First-principles data

Formula	Space group	Case	Theory	Remark	Result	experiment
RePt3	P63/mmc, no. 194	-	DFT-PBEsol	-	elastic modulus C44 94.31 GPa; VRH Poisson's ratio 0.335; isotropic aggregate VP 4.688 km/s; transverse sound velocity vt of the polycrystalline aggregate 2.334 km/s; Debye characteristic temperature from elastic data 317.1 K	-
In2GaAl2As5	I-4m2, no. 119	-	PET-OMAD-S (machine-learned potential)	-	elastic modulus C44 39.44 GPa; VRH Poisson's ratio 0.285; Vickers hardness (empirical model) 4.572 GPa; isotropic aggregate VP 4.556 km/s; transverse sound velocity vt of the polycrystalline aggregate 2.498 km/s; Debye characteristic temperature from elastic data 283.9 K	-
AgCu2AsSe4	I-42m, no. 121	on the lattice of AgCu2SbSe4	SevenNet-l3i5 (machine-learned potential)	-	elastic modulus C44 13.14 GPa; VRH Poisson's ratio 0.366; isotropic aggregate VP 3.354 km/s; transverse sound velocity vt of the polycrystalline aggregate 1.540 km/s; Debye characteristic temperature from elastic data 176.8 K	-
MgCdCu3Al	P63mc, no. 186	-	PET-OMAD-S (machine-learned potential)	-	elastic modulus C44 41.27 GPa; VRH Poisson's ratio 0.280; isotropic aggregate VP 4.922 km/s; transverse sound velocity vt of the polycrystalline aggregate 2.720 km/s; Debye characteristic temperature from elastic data 370.8 K	-
Pd5Ni	P-62m	-	MACE-MPA-0 (machine-learned potential)	-	elastic modulus C44 40.48 GPa; VRH Poisson's ratio 0.356; isotropic aggregate VP 4.407 km/s; transverse sound velocity vt of the polycrystalline aggregate 2.082 km/s; Debye characteristic temperature from elastic data 283.7 K	-
KYFeCl6	P312, no. 149	-	PET-OMat-S (machine-learned potential)	-	elastic modulus C44 6.01 GPa; VRH Poisson's ratio 0.301; isotropic aggregate VP 3.215 km/s; transverse sound velocity vt of the polycrystalline aggregate 1.714 km/s; Debye characteristic temperature from elastic data 183.1 K	-
HfPd2Al	P63/mmc, no. 194	-	PET-OMAD-S (machine-learned potential)	-	elastic modulus C44 45.32 GPa; VRH Poisson's ratio 0.336; isotropic aggregate VP 4.646 km/s; transverse sound velocity vt of the polycrystalline aggregate 2.308 km/s; Debye characteristic temperature from elastic data 302.7 K	HfPd2Al (cubic Heusler, Fm-3m): Debye temperature 177 K (calorimetric, heat capacity)
MoCoCu2	P4/mmm, no. 123	-	MACE-MPA-0 (machine-learned potential)	-	elastic modulus C44 84.09 GPa; VRH Poisson's ratio 0.362; isotropic aggregate VP 5.390 km/s; transverse sound velocity vt of the polycrystalline aggregate 2.508 km/s; Debye characteristic temperature from elastic data 360.3 K	-
RbMgCrF6	P312, no. 149	-	DFT-r2SCAN	-	elastic modulus C44 16.47 GPa; maximum local spin moment 2.852 μ_B; VRH Poisson's ratio 0.310; isotropic aggregate VP 4.572 km/s; transverse sound velocity vt of the polycrystalline aggregate 2.398 km/s; Debye characteristic temperature from elastic data 317.3 K	-
LiCaH3	Pm-3m, no. 221	-	PBEsol+D3(BJ)	-	elastic modulus C44 59.11 GPa; VRH Poisson's ratio 0.082; isotropic aggregate VP 8.579 km/s; transverse sound velocity vt of the polycrystalline aggregate 5.790 km/s; Debye characteristic temperature from elastic data 916.8 K	-
Rb2Sc2Sb2S	I4/mmm	-	PET-MAD-S 1.6 (machine-learned potential)	-	elastic modulus C44 9.97 GPa; VRH Poisson's ratio 0.227; isotropic aggregate VP 3.718 km/s; transverse sound velocity vt of the polycrystalline aggregate 2.210 km/s; Debye characteristic temperature from elastic data 228.8 K	-
Ga2CS	I-42d	on the lattice of Al2CS	SevenNet-l3i5 (machine-learned potential)	-	elastic modulus C44 67.23 GPa; VRH Poisson's ratio 0.327; isotropic aggregate VP 5.885 km/s; transverse sound velocity vt of the polycrystalline aggregate 2.982 km/s; Debye characteristic temperature from elastic data 398.5 K	-
Cd2Hg4Se3Te3	P3m1, no. 156	-	DFT-PBEsol	-	elastic modulus C44 12.23 GPa; VRH Poisson's ratio 0.361; isotropic aggregate VP 2.988 km/s; transverse sound velocity vt of the polycrystalline aggregate 1.395 km/s; Debye characteristic temperature from elastic data 148.0 K	-
LiNbRuPb	F-43m, no. 216	-	GAM	-	elastic modulus C44 73.36 GPa; VRH Poisson's ratio 0.292; isotropic aggregate VP 4.551 km/s; transverse sound velocity vt of the polycrystalline aggregate 2.467 km/s; Debye characteristic temperature from elastic data 320.6 K	-
Li2MgSiTe4	I-4	-	PET-OMat-S (machine-learned potential)	-	elastic modulus C44 16.44 GPa; VRH Poisson's ratio 0.304; isotropic aggregate VP 3.270 km/s; transverse sound velocity vt of the polycrystalline aggregate 1.734 km/s; Debye characteristic temperature from elastic data 183.1 K	-
Cs3RbK2Sb2	P3m1, no. 156	-	PET-MAD-S 1.6 (machine-learned potential)	-	elastic modulus C44 6.12 GPa; VRH Poisson's ratio 0.222; isotropic aggregate VP 2.370 km/s; transverse sound velocity vt of the polycrystalline aggregate 1.417 km/s; Debye characteristic temperature from elastic data 126.4 K	-
HfSiC2	P63mc, no. 186	-	PET-OMat-S (machine-learned potential)	-	elastic modulus C44 27.40 GPa; VRH Poisson's ratio 0.342; isotropic aggregate VP 5.731 km/s; transverse sound velocity vt of the polycrystalline aggregate 2.811 km/s; Debye characteristic temperature from elastic data 396.1 K	-
HfTiBr6	Fm-3m	-	DFT-PBEsol	not the ground state	elastic modulus C44 12.94 GPa; maximum local spin moment 1.202 μ_B; VRH Poisson's ratio 0.263; isotropic aggregate VP 3.939 km/s; transverse sound velocity vt of the polycrystalline aggregate 2.233 km/s; Debye characteristic temperature from elastic data 226.6 K	-
SrCa2Pd9	R-3m	-	MACE-MPA-0 (machine-learned potential)	-	elastic modulus C44 35.50 GPa; VRH Poisson's ratio 0.319; isotropic aggregate VP 4.169 km/s; transverse sound velocity vt of the polycrystalline aggregate 2.151 km/s; Debye characteristic temperature from elastic data 267.4 K	-
Au7Ni2	P-31m, no. 162	-	SevenNet-l3i5 (machine-learned potential)	-	elastic modulus C44 1.18 GPa; VRH Poisson's ratio 0.461; isotropic aggregate VP 2.760 km/s; transverse sound velocity vt of the polycrystalline aggregate 0.741 km/s; Debye characteristic temperature from elastic data 97.96 K	-
AgNaIn2Se4	I-42m, no. 121	-	PET-OMat-S (machine-learned potential)	-	elastic modulus C44 13.28 GPa; VRH Poisson's ratio 0.356; isotropic aggregate VP 3.308 km/s; transverse sound velocity vt of the polycrystalline aggregate 1.565 km/s; Debye characteristic temperature from elastic data 168.5 K	-
BaScTi2O6	P4/mmm, no. 123	-	MACE-MPA-0 (machine-learned potential)	-	elastic modulus C44 29.37 GPa; VRH Poisson's ratio 0.357; isotropic aggregate VP 7.052 km/s; transverse sound velocity vt of the polycrystalline aggregate 3.330 km/s; Debye characteristic temperature from elastic data 484.1 K	-
AgNi2SbTe4	I-42m	-	SevenNet-l3i5 (machine-learned potential)	-	elastic modulus C44 3.01 GPa; VRH Poisson's ratio 0.452; isotropic aggregate VP 3.264 km/s; transverse sound velocity vt of the polycrystalline aggregate 0.971 km/s; Debye characteristic temperature from elastic data 108.2 K	-
SmLa2O4Cl	P4/mmm	-	DFT-r2SCAN	-	elastic modulus C44 -2.30 GPa; maximum local spin moment 4.997 μ_B	-